BeNi2F9 (P1) was studied in r²SCAN+U, where its calculated electronic band gap equals 0.8 eV.
Within DFT (r2SCAN), YbIrIn5 (P4/mmm) is found to have a ΔHf of -0.5 eV/atom.
CsTi2BrCl4 (Cmmm) was studied in r²SCAN+U+rVV10, where its density equals 3.36 g/cm3.
NaLiWCl6 (Pmmm) was studied in r²SCAN+rVV10, where its magnetization M equals 0.0 Bohr magnetons per atom.
Na2TiTaO5F (Pc) was studied in DFT (r2SCAN), where its ΔHf equals -3.0 eV/atom.
AuCd (I213) was studied in DFT (r2SCAN), where its V/N equals 19 Å3/atom. As measured, AuCd (Pm-3m) has a volume of 18.30 Å³/atom (diffraction).
BaTh2Se5 (Pmc2_1) was studied in r²SCAN+rVV10, where its ΔHf equals -2.1 eV/atom.
CaCuFe2O5 (P2_1/m) was studied in DFT (r2SCAN), where its density equals 5.20 g/cm3, its formation energy with respect to competing phases equals 36 meV per atom and its E_coh per atom equals 5.09 eV/atom.
Within hybrid DFT (HSE06), Cs3Rb3SeS2 (P-62m) is found to have a calculated electronic band gap of 2.9 eV.
Within r²SCAN+U, Mn2HF3 (P-42_1m) is found to have a largest altermagnetic splitting between spin-up and spin-down bands of 0.58 eV, a mean altermagnetic band splitting of 0.094 eV and an energy by which the lowest altermagnetic ordering is favored over its best non-AM competitor of 2.0 meV per magnetic atom.
TiH (Fm-3m) was studied in DFT (r2SCAN), where its density equals 4.07 g/cm3, its formation energy with respect to competing phases equals 59 meV per atom, its E_coh per atom equals 3.87 eV/atom and its N(EF) equals 0.78 per eV per atom.
LaCo3Ni2 (P6/mmm) was studied in DFT (r2SCAN) (remark: the magnetic order is undecided), where its maximum on-site magnetic moment equals 1.80 μB, its saturation magnetization equals 0.69 T, its abs((N_↑ − N_↓)/(N_↑ + N_↓)) at EF equals 65 % and its E(lowest non-FM order) − E(FM) equals 1 meV per magnetic atom.
Cd3SbI3 (Pmm2) was studied in r²SCAN+rVV10, where its density equals 5.12 g/cm3 and its E_coh per atom equals 2.05 eV/atom.
Sn2SbSe2I3 (C2/m) was studied in r²SCAN+rVV10, where its calculated minimum direct band gap equals 0.90 eV.
Within DFT (PBE), EuAu2In (Fm-3m) is found to have a V/N of 23 Å3/atom.
Within DFT (r2SCAN), ScCoP (Pnma) (no spin) is found to have a ΔHf of -1.1 eV/atom.
tetragonal silver gallium sulfide was studied in DFT (PBE), where its magnetization M equals 0.0 Bohr magnetons per atom.
Within DFT (r2SCAN), LaMn2TeO6 (P1) is found to have a V/N of 13 Å3/atom.
Within DFT (r2SCAN), orthorhombic calcium metatantalate is found to have a ΔHf of -3.3 eV/atom.
Within r²SCAN+U, La3FeO5 (Cm) is found to have a magnetization M of 0.0 Bohr magnetons per atom.
ordered KMoBr2.5Cl1.5 (C2) was studied in rev-vdW-DF2, where its magnetization M equals 0.0 Bohr magnetons per atom.
Within DFT (r2SCAN), HgBeCrF4 (P4/n) is found to have a ΔHf of -2.6 eV/atom.
Within DFT (r2SCAN), RbNb2O4 (Cmc2_1) is found to have a ΔHf of -2.6 eV/atom.
MgZr2N2Cl4 (P-3m1) was studied in G0W0 with the Bethe-Salpeter equation (from r²SCAN) (remark: estimated for the indirect exciton, with the direct one at 3.01 eV), where its calculated optical energy gap from BSE on top of G0W0 equals 2.77 eV.
UReB3 (P6_3/mmc) was studied in DFT (r2SCAN) (remark: the magnetic order is undecided), where its magnetization M equals 0.0 Bohr magnetons per atom.
AcMg3N3 (P6_3/mmc) was studied in DFT (r2SCAN), where its magnetization M equals 0.0 Bohr magnetons per atom.
Rb2CrTiCl6 (C2/c) was studied in r²SCAN+U+rVV10, where its ΔHf equals -1.9 eV/atom.
Within r²SCAN+rVV10, CsGa(CN2)2 (I4/mcm) is found to have a density of 3.24 g/cm3, a formation energy with respect to competing phases of 50 meV per atom and an E_coh per atom of 5.14 eV/atom.
TaRuSi (Ima2) was studied in DFT (r2SCAN), where its density equals 11.82 g/cm3, its formation energy with respect to competing phases equals 28 meV per atom, its E_coh per atom equals 6.99 eV/atom and its N(EF) equals 0.59 per eV per atom.
Within hybrid DFT (HSE06), TiBAsO6 (C2) is found to have a V/N of 11 Å3/atom.
beryllium metaphosphate (P2_1/c) was studied in DD-r²SCANH, where its calculated electronic band gap equals 10.9 eV.
Mg3Zr (Pm-3m) was studied in DFT (r2SCAN), where its ΔHf equals 0.0 eV/atom.